Simulation summary

We ran PBEsol on TaMo3 [Pm-3m] (remark: doubtful: the cell is unstable against strain in DFT) and found that its elastic constant C11 is -36.26 GPa, its elastic constant C12 is 379.9 GPa and its elastic constant C44 is -160.9 GPa.

We ran PBEsol on 3C-SiC [F-43m] (at 20 GPa) and found that its volume is 9.6 Å³ per atom. When SiC (F-43m) at ambient pressure is measured, the volume is 10.35 Å³/atom (diffraction).

When TaNbC2 [#123] is calculated with r²SCAN, the density of states within about 0.2 eV of the Fermi level is 0.326 states/eV per atom, the mean Fermi velocity is 8.982 10⁵ m/s, the shear modulus (Hill average) is 239.4 GPa, the Young's modulus (Hill average) is 576.4 GPa, the elastic constant C11 is 625.1 GPa and the elastic constant C12 is 226.9 GPa.

When HfSnS4 [I-4] is calculated with PBEsol, the mean electron effective mass is 0.61 electron masses.